HSE06 hybrid DFT run on brannerite-type zinc metavanadate finished: calculated VBM–CBM gap = 3.67 eV [lab value: band gap = 2.09 eV (powder, diffuse reflectance)]
PBEsol ΔSCF run on monoclinic CaBe2P2O8 (P2_1/c, no. 14) finished: Stokes shift of Ce(III) luminescence = 0.17 eV
r2SCAN+rVV10 run on tetragonal Y2H3S (P4/nmm, no. 129) finished: crystal density = 4.39 g/cm³, formation energy with respect to competing phases = 43 meV atom⁻¹, cohesive energy per atom = 4.41 eV per atom, DOS at the Fermi level = 0.18 per eV per atom
HSE06 hybrid DFT run on tetragonal K2CsBN2 (I4/mmm, no. 139) finished: calculated lowest direct bandgap = 3.04 eV